Computed values

Q: What does r²SCAN give for triclinic ordered Mg0.2Zn0.2Cd0.6Te (space group P1)?
A: The volume per atom is 33.5 Å³/atom.

Task: estimate the GGA-PBEsol result for monoclinic CaBiSe3 (space group C2/m).
Answer: volume per atom 30.2 Å³/atom

Q: What does r²SCAN give for AlB4N5 (space group I-4m2) (-2.25% biaxial strain in the (001) plane)?
A: The volume per atom is 6.5 Å³/atom.

Q: What does r²SCAN give for rhombohedral CuSc2O (space group R3m) (ε_biax = -1.5% in the (0001) plane)?
A: The volume per atom is 14.3 Å³/atom.

Task: estimate the HSE result for orthorhombic tungstic oxide (space group Pbcn) (+0.5% strain applied along the [100] axis).
Answer: volume per atom 13.8 Å³/atom
In experiments on unstrained WO3 (P21/c), the volume is 13.24 Å³/atom (diffraction).

Q: What does HSE give for orthorhombic MnAlF5 (space group Immm) (ε_biax = +1.6% in the (100) plane)?
A: The volume per atom is 12.6 Å³/atom.
Measurements on unstrained MnAlF5 (Cmcm) find a volume of 12.03 Å³/atom (diffraction).

Task: estimate the HSE result for rhombohedral In5N2P2Sb (space group R3m).
Answer: volume per atom 22.8 Å³/atom

Q: What does HSE give for Cs2Pt3Se4 (space group Fmmm)?
A: The volume per atom is 30.6 Å³/atom.

Q: What does HSE12s give for Zr2CuSn (space group P4/mmm)?
A: The volume per atom is 19.8 Å³/atom.

Q: What does HSE12 give for tetragonal CaZrIr2 (space group P4/mmm)?
A: The volume per atom is 18.6 Å³/atom.

Q: What does MACE-MPA-0 (machine-learned potential) give for monoclinic ordered In0.5Ga0.5As0.25P0.5Sb0.25 (space group P2) (ε_biax = +2% in the (100) plane)?
A: The volume per atom is 27.0 Å³/atom.

Q: What does PET-MAD-S 1.6+D3(BJ) (machine-learned potential) give for tetragonal Bi2OS2 (space group P4/nmm) (ε_biax = +2% in the (001) plane)?
A: The volume per atom is 22.2 Å³/atom.

Task: estimate the GGA-PBEsol result for tetragonal W2TaMo3 (space group P4mm).
Answer: volume per atom 15.8 Å³/atom

Q: What does MS1 give for monoclinic ordered In0.5Al0.5BN2 (space group Pm) (-1.5% strain applied along the [001] axis)?
A: The volume per atom is 9.0 Å³/atom.

Q: What does r²SCAN give for orthorhombic PtCuPTe2 (space group Cmc21)?
A: The volume per atom is 21.6 Å³/atom.

Q: What does rev-vdW-DF2 give for CdI2-type silicon(IV) sulfide (space group P-3m1) (under 4.5 GPa pressure)?
A: The volume per atom is 16.6 Å³/atom.
In the lab, SiS2 (I-42d) at ambient pressure shows a volume of 21.34 Å³/atom (diffraction).

Q: What does N12 give for PbSnSSe (space group R3m) (at 2 GPa)?
A: The volume per atom is 25.5 Å³/atom.

Task: estimate the r²SCAN result for cubic Fe3Ge (space group Pm-3m) (ε_biax = -1.6% in the (001) plane).
Answer: volume per atom 12.2 Å³/atom
In experiments on unstrained Fe3Ge (P63/mmc), the volume is 12.21 Å³/atom (diffraction).

Task: estimate the r²SCAN result for orthorhombic BaScAgSe3 (space group Cmcm).
Answer: volume per atom 25.6 Å³/atom

Task: estimate the GGA-PBEsol result for rock-salt sodium bromide (-1% strain applied along the [110] axis).
Answer: volume per atom 25.8 Å³/atom
Experimentally, unstrained NaBr (Fm-3m) has a volume of 26.64 Å³/atom (diffraction).

Q: What does GGA-PBEsol give for cubic LiTaRuSn (space group F-43m)?
A: The volume per atom is 15.3 Å³/atom.

Task: estimate the r2SCAN+D3(BJ)-ATM result for tetragonal zinc orthogermanate (Zn2GeO4) (space group I-42d) (under 9 GPa pressure).
Answer: volume per atom 11.0 Å³/atom
Experiment gives Zn2GeO4 (R-3) at ambient pressure a volume of 13.41 Å³/atom (diffraction).

Q: What does GGA-PBEsol give for SrCaPt2Ga (space group Imm2) (-1.5% biaxial strain in the (010) plane)?
A: The volume per atom is 21.4 Å³/atom.

Task: estimate the HSE result for monoclinic ordered Cu5Sn0.5Ge0.5 (space group C2/m).
Answer: volume per atom 13.0 Å³/atom

Q: What does r²SCAN give for cubic MgNbIrNi (space group F-43m)?
A: The volume per atom is 14.8 Å³/atom.

Q: What does r2SCAN+rVV10 give for orthorhombic PbCd3Se3Te (space group Pmm2)?
A: The volume per atom is 32.4 Å³/atom.

Task: estimate the B3LYP+SOC result for triclinic Ba2YLuO5 (space group P1).
Answer: volume per atom 18.7 Å³/atom

Task: estimate the r²SCAN result for rhombohedral SrAg6F8 (space group R-3) (remark: doubtful: it relaxed to a cell whose proportions differ from the given one's by over 8%).
Answer: volume per atom 15.6 Å³/atom

Task: estimate the r²SCAN result for Ba4SbI4Cl (space group Immm).
Answer: volume per atom 46.4 Å³/atom

Q: What does HSE give for tetragonal Nb2MoZn (space group P4/mmm) (-0.75% strain applied along the [110] axis)?
A: The volume per atom is 16.3 Å³/atom.

Q: What does GGA-PBEsol give for cubic Fe2Co (space group Fd-3m)?
A: The volume per atom is 11.0 Å³/atom.

Q: What does r²SCAN give for MgSnBr6 (space group R-3)?
A: The volume per atom is 28.9 Å³/atom.